We ran Hartree-Fock on Sb₂TeO₆ in Ccce, orthorhombic and found that its onset of strong absorption (10 per μm) is 9.830 eV, its reflectance at 589 nm is 8.840 %, its refractive index at 589 nm is 1.846, its extinction coefficient at 589 nm is 0.000, its refractive index at 193 nm is 1.995 and its extinction coefficient at 193 nm is 0.000.
In the lab, unstrained Cu2CdSnS4 (I-42m) shows an optical gap of 1.37 eV. When stannite Cu₂CdSnS₄ in I4̄2m, tetragonal (uniaxial [110] strain of -1%) is calculated with HSE06, the computed band gap is 1.26 eV.
When YScCS in P6₃mc, hexagonal is calculated with LDA, the density of states within about 0.2 eV of the Fermi level is 0.058 states/eV per atom.
In experiments on LaSb2 (Cmce), the formation enthalpy is -276 kJ/mol (300 K, direct-reaction isoperibol calorimetry). When LaSb₂ in P4/nmm, tetragonal is calculated with HSE06, the energy of formation is -0.89 eV per atom.
When Ta6CrMo5 in Immm (+1.5% biaxial strain in the (010) plane) is calculated with r²SCAN, the longest distance from Cr to its first shell of neighbours is 2.771 Å and the strain normal to the (010) plane is -1.206 %.
When CaPb₂O₅ in P1̄, triclinic is calculated with GGA-PBEsol, the mean electron mass is 0.32 electron masses.
We ran HSE06 on AlGaS₂Te in Pmm2, orthorhombic (under +1.5% shear between [100] and [001]) (remark: doubtful) and found that its mean electron mass is 0.49 electron masses.
We ran WC on NaIn₃ in Pm3̄m, cubic and found that its energy of formation is -0.12 eV per atom.
We ran rSCAN on MnCo in Pm-3m and found that its density of states within about 0.2 eV of the Fermi level is 0.777 states/eV per atom, its mean Fermi velocity is 3.684 10⁵ m/s, its spin polarisation near the Fermi level is 73.30 % and its largest spin moment on one atom is 3.165 μB.
When HfZr₂SiC₄ in P3m1, trigonal (at 2.5 gigapascals) is calculated with GGA-PBEsol, the hole mass (harmonic mean over directions) is 1.159 m_e.
We ran PET-OMat-S (machine-learned potential) on CuIn4 in I41/a (remark: without LO-TO splitting) and found that its top optical phonon is 150 cm⁻¹.
We ran LDA on LaMnNP in P4/nmm (remark: doubtful) and found that its transverse speed of sound in a polycrystal is 3.661 km/s and its elastic Debye temperature is 502.8 K.
When MnFe₆Ni₇ in P4/mmm, tetragonal is calculated with PET-OMat-S (machine-learned potential), the bulk modulus is 164 GPa.
When KRb₅Ag₂Br₄ in C2/m, monoclinic is calculated with GGA-PBEsol, the lowest optical phonon at the zone centre (negative if imaginary) is 30.02 cm⁻¹, the mean electronic relative permittivity is 3.314 and the long-wavelength refractive index (mean over directions) is 1.820.
We ran r²SCAN on V₆RuCo in Pm3̄, cubic (uniaxial [001] strain of -0.5%) and found that its volume is 12.9 Å³ per atom.
We ran MACE-MPA-0 (machine-learned potential) on MgIr₂S₆ in Cmmm, orthorhombic and found that its energy of formation is -0.23 eV per atom.
When NiAgF₄ in C2/m, monoclinic (same cell size and shape as PdAgF₄) is calculated with HSE06 (remark: doubtful: the cells may be in different spin or electronic states, so their differences needn't come from the stated change), the computed band gap is 1.92 eV.
When Pd₅PbSb in P4/mmm, tetragonal is calculated with MS2, the density of states within about 0.2 eV of the Fermi level is 0.415 states/eV per atom.
We ran GGA-PBEsol on NaBaAgTiS4 in I-4 and found that its energy of formation is -1.28 eV per atom.
We ran HSE06 on Be2Zn2STe3 in Pmm2 (at 2 GPa) and found that its volume is 22.5 Å³ per atom.
When Cs8SeSTe2 in P2/m (on the lattice of Rb8SeSTe2) is calculated with r²SCAN (remark: doubtful), the hole mass (harmonic mean over directions) is 1.827 m_e.
We ran OFR2 on CoAu₃Al₄ in P3̄m1, trigonal (remark: doubtful: it includes the strain energy of another functional's geometry) and found that its energy of formation is -0.30 eV per atom.
When Au2GeSe3 in Cmc21 (+1.5% biaxial strain in the (100) plane, other dimensions held) is calculated with r2SCAN+D3(BJ), the mean distance to the nearest neighbour is 2.396 Å, the shortest distance from Au to its first shell of neighbours is 2.436 Å and the longest distance from Au to its first shell of neighbours is 2.443 Å.
We ran MACE-MPA-0 (machine-learned potential) on SnSbO₄ in I4̄m2, tetragonal (remark: without LO-TO splitting) and found that its top optical phonon is 538 cm⁻¹.